* wolframite-type MgWO4 (space group P2/c): PBE0 (remark: of the electrons alone, at long wavelengths) refractive index 1.97, birefringence 0.179; vs lab value: refractive index 2.2027 (at 633 nm, greatest principal value, prism coupler)
* LiF (space group Fm-3m): r2SCAN+rVV10 computed least direct gap 10.38 eV; vs lab value: band gap 13.6 eV (NaCl structure)
* wurtzite zinc oxide (space group P6₃mc): optB88-vdW formation energy -1.63 eV/atom; vs lab value: formation enthalpy -348 kJ/mol (zincite, 298 K)
* TiNiSb (space group F4̄3m): PBE0 lattice constant a 5.935 Å; vs lab value: a = 5.872 Å (diffraction)
* Rb₃Nb₂AsSe₁₁ (space group Cc), after r2SCAN+rVV10 structural relaxation: B3LYP computed band gap 2.36 eV
* TbB2 (space group P6/mmm): optB86b-vdW lattice constant a 3.293 Å, lattice constant c 3.892 Å; vs lab value: a = 3.28, c = 3.86 Å (hexagonal)
* CaAl2Si2O7(OH)2·H2O (space group Cmcm): PBEsol volume 8.9 Å³/atom; vs lab value: volume 8.88 Å³/atom (295 K, diffraction)
* Nb2CAs MAX phase (space group P63/mmc): HSE06 bulk modulus 230 GPa; vs lab value: bulk modulus 224 GPa (MAX phase)
* powellite (calcium molybdate): vdW-DF3-opt2 bulk modulus 83 GPa; vs lab value: bulk modulus 81.92 GPa (293 K, adiabatic, Hill average from single-crystal elastic constants)
* Tb₃Fe₅O₁₂ (terbium iron garnet) (space group Ia3̄d): PBE0 lattice constant a 12.394 Å; vs lab value: a = 12.45 Å (garnet)
* wurtzite GaN (space group P63mc): BEEF-vdW computed least direct gap 1.70 eV; vs lab value: band gap 3.42 eV (wurtzite, 300 K)
* GdMnO3 (space group Pnma): r2SCAN net magnetic moment 0.60 μB/atom
* Cr₇C₃ (heptachromium tricarbide) (space group Pnma): vdW-DF-cx spin moment of Cr 0.00 μB
* GdN (space group Fm-3m): HSE06+D3 lattice constant a 4.916 Å; vs lab value: a = 4.98 Å
* CoNb₂O₆ (cobalt niobate) (space group Pbcn): PBE0 (remark: of the electrons alone, at long wavelengths) refractive index 2.20, birefringence 0.117
* hafnium tin carbide MAX phase: revPBE+D3 lattice constant a 3.291 Å, lattice constant c 14.420 Å; vs lab value: a = 3.32, c = 14.388 Å
* antifluorite magnesium germanide (space group Fm3̄m): vdW-DF-cx isotropic shear modulus 44.5 GPa, isotropic Young's modulus 103 GPa, isotropic Poisson's ratio 0.164, elastic constant C11 112 GPa, elastic constant C12 20.9 GPa, elastic constant C13 20.9 GPa; vs lab value: shear modulus 46.9 GPa (single crystal, isotropic average of measured single-crystal elastic constants), C11 117.9 GPa, C12 23 GPa (sound velocities)
* alpha-LiAlSi₂O₆: LAK computed least direct gap 6.76 eV
* trippkeite copper(II) metaarsenite: revPBE (remark: it relaxed far from the starting structure; without LO-TO splitting) highest zone-center phonon frequency 736 cm-1; vs lab value: highest zone-centre phonon 810 cm⁻¹ (micro-Raman)
* rock-salt europium sulfide (space group Fm3̄m): vdW-DF2 spin moment of Eu 6.78 μB
* EuIn₂As₂ (space group P6₃/mmc): r2SCAN+rVV10 lattice constant a 4.216 Å, lattice constant c 17.769 Å; vs lab value: a = 4.205, c = 17.887 Å (hexagonal)
* CsSbS₂ (space group P2₁/c), after r2SCAN+rVV10 structural relaxation: DD-RSH-CAM with spin-orbit coupling computed least direct gap 3.37 eV
* tetragonal bismuth oxychloride (space group P4/nmm): r2SCAN+rVV10 (remark: the highest of several in any direction) LO phonon at Γ 543 cm⁻¹
* RbPSe₆ (space group Pca2₁): revPBE (remark: it relaxed far from the starting structure) volume 44.6 Å³/atom; vs lab value: volume 28.92 Å³/atom (293 K, diffraction)
* cubic perovskite lithium barium fluoride: HSEsol lattice constant a 3.939 Å; vs lab value: a = 3.996 Å (inverse cubic perovskite, X-ray powder diffraction)
* YAuGe (space group P6₃mc): BEEF-vdW longitudinal speed of sound 3.94 km/s, transverse speed of sound 2.15 km/s, Debye temperature 256 K; vs lab value: Debye temperature 289 K (calorimetric, T^3 term of the low-temperature specific heat)
* Ta₄AlC₃ MAX phase: PBE+D3 bulk modulus 252 GPa; vs lab value: bulk modulus 261 GPa (powder, anvil cell compression)
* Mo₂N (dimolybdenum nitride) (space group I4₁/amd): RPBE volume 12.3 Å³/atom; vs lab value: volume 11.76 Å³/atom (diffraction)
* Ni₃B (trinickel boride) (space group Pnma): r2SCAN lattice constant a 5.157 Å, lattice constant b 6.547 Å, lattice constant c 4.331 Å; vs lab value: a = 5.222, b = 6.617, c = 4.392 Å (polycrystal, 293 K, Guinier powder X-ray diffraction, on the paper's own axes)
* NbF₅ (niobium pentafluoride) (space group C2/m): r2SCAN0 computed least direct gap 8.41 eV
* half-Heusler HfPtSn: vdW-DF3-opt2 volume 21.2 Å³/atom; vs lab value: volume 20.94 Å³/atom (diffraction)
* LaRh (space group Cmcm): optB88-vdW formation energy -0.80 eV/atom; vs lab value: formation enthalpy -113 kJ/mol, or -0.584 eV/atom (298 K, high temperature calorimetry)